First-principles data

* magnesium selenide in P63/mmc, No. 194: HSE calculated lowest direct bandgap 2.92 eV; vs expt.: MgSe (zinc blende, F-43m): band gap = 4.05 eV (300 K)
* InGa2P3 in Cc, No. 9: r²SCAN calculated density 4.38 g/cm3, decomposition energy ΔEd (compound minus competing phases) 15 meV atom⁻¹, cohesive energy (E_coh) 3.50 eV/atom
* DyRuB2 in Pnma, No. 62, neutral dysprosium vacancy, Dy-rich conditions: r²SCAN energy of formation 4.25 eV
* MgCdS2 in I-42d, No. 122: r²SCAN bulk modulus 60 GPa
* CsLuAu2Sb2 in P-3m1: r²SCAN volume 30.1 Å^3/atom
* LiPt in P-6m2: GGA-PBEsol bulk modulus 128 GPa
* Mg3Mo2Al18 in Fd-3m, No. 227: r²SCAN calculated density 3.23 g/cm3, decomposition energy ΔEd (compound minus competing phases) -13 meV atom⁻¹, cohesive energy (E_coh) 3.68 eV/atom, electronic density of states at the Fermi level N(EF) 0.28 per eV per atom
* CuMg11Ni12O24 in Cm, No. 8: r2SCAN+U calculated density 5.34 g/cm3, decomposition energy ΔEd (compound minus competing phases) 12 meV atom⁻¹
* AgCuCdInS4 in I-4, No. 82: r²SCAN bulk modulus 66 GPa
* V3Ni10Al in C2/m, No. 12, (001)-oriented surface: r²SCAN work function Φ 4.85 eV
* FeSiTe3 in R-3, No. 148: r2SCAN+rVV10 volume 27.9 Å^3/atom
* TiPt6In2 in P-3m1, No. 164: r²SCAN calculated density 15.65 g/cm3, decomposition energy ΔEd (compound minus competing phases) 26 meV atom⁻¹, cohesive energy (E_coh) 5.56 eV/atom, electronic density of states at the Fermi level N(EF) 0.58 per eV per atom
* W24N47Br in P1, No. 1, (101)-oriented surface: r²SCAN surface energy 1.24 J m⁻²
* La3SbTe2 in P-3m1: r2SCAN+rVV10 surface energy γ of the lowest-energy face in its most stable termination 0.63 J m⁻², electron work function for the energetically most favorable surface orientation and termination 2.96 eV
* Ba5Sc2NbO9Br2 in P4mm, No. 99: r2SCAN+rVV10 weighted surface energy γ̄ (Wulff shape) 0.43 J m⁻², largest {hkl} Wulff area fraction 72 %, flatness of the minimum-surface-energy crystal shape 4.56, elongation of the Wulff shape 1, nanoparticle formation energy (size 5 nm) -3.141 eV/atom
* Pt2SnBi in P-6m2, No. 187, (11-20)-oriented surface: RPBE H adsorption energy (RPBE) -0.18 eV
* Cs2Pd9Pt4Rh2Te30 in P-31m: r2SCAN+rVV10 magnetization M 0.00 μB per atom
* MnSn3 in P-1, No. 2: r²SCAN calculated density 7.05 g/cm3, decomposition energy ΔEd (compound minus competing phases) 127 meV atom⁻¹, cohesive energy (E_coh) 3.15 eV/atom, electronic density of states at the Fermi level N(EF) 0.48 per eV per atom
* RbK3Cu4Se4 in P-3m1, No. 164: optB86b-vdW calculated VBM–CBM gap 0.22 eV
* MgB16N16 in P3m1, No. 156: r²SCAN calculated density 3.48 g/cm3, decomposition energy ΔEd (compound minus competing phases) 138 meV atom⁻¹, cohesive energy (E_coh) 6.58 eV/atom
* Ca3MgSnTe5 in P3m1, No. 156, hydrogen at an interstitial site: r2SCAN+rVV10, against HSE06's band edges donor transition level below the conduction band minimum 0.95 eV, acceptor ionization energy 0.28 eV, deepest defect level measured from the nearest band edge 0.28 eV, formation energy of interstitial H⁺ with the Fermi level at the valence band maximum 1.55 eV
* Li2O in Fm-3m: G0W0 with the Bethe-Salpeter equation (from r2SCAN) (remark: estimated for the indirect exciton, with the direct one at 7.71 eV) calculated optical bandgap at the G0W0/BSE level 7.19 eV; vs expt.: band gap = 8.0 eV
* Ta2CH in P3m1, No. 156, (01-11)-oriented surface: r²SCAN surface energy 1.87 J m⁻²
* SrCaNi in Cmcm, No. 63, hydrogen at an interstitial site: BEEF-vdW binding energy Eb of one inserted H atom 0.63 eV, relaxation volume of one H interstitial -9.5 Å³, change in total magnetic moment of the cell on adding one H atom 0.00 μB
* TiRe2B4 in Immm, rich: B: r²SCAN E_surf for the lowest-energy termination of the most easily formed face in the B-rich limit 2.18 J m⁻², B-rich-limit work function ϕ of the energetically favoured termination of the easiest-to-form face 4.75 eV
* Sn3Te4 in R-3m, No. 166: r2SCAN+rVV10 sliding barrier ΔE_slide 1.78 meV/Å^2, sliding barrier ΔE_slide (larger value if there are two inequivalent gaps) 1.78 meV/Å^2
* Ba6PdCu in P-31c, No. 163: r²SCAN enthalpy of formation -0.15 eV/atom
* Pt3Cu4Be16Ge in P-43m, pH: 7: a Pourbaix diagram (r2SCAN, with tabulated energies of ions and oxides) thermodynamic driving force for aqueous decomposition at pH 7 and a potential of 0 V 2.13 eV/atom, atomic fraction lost to dissolution or gas evolution at pH 7 and 0 V (excluding O and H) 0.00 %, V(O-containing solid products)/V(parent) at pH 7, E = 0 V 1.0
* aluminum(III) oxide in P63/mmc, No. 194, (10-14)-oriented surface: r²SCAN surface energy 1.47 J m⁻²; vs expt.: Al2O3 (phase not stated): mean surface energy = 0.905 J/m² (polycrystal)
* Han blue in P4/ncc, No. 130: r2SCAN+U modulus of rigidity (G) 30 GPa, elastic modulus 81 GPa
* Th2CuAl2Si3 in P3m1, No. 156: r²SCAN enthalpy of formation -0.51 eV/atom
* nickel(II) niobate in Pbcn, No. 60: r2SCAN+U enthalpy of formation -2.65 eV/atom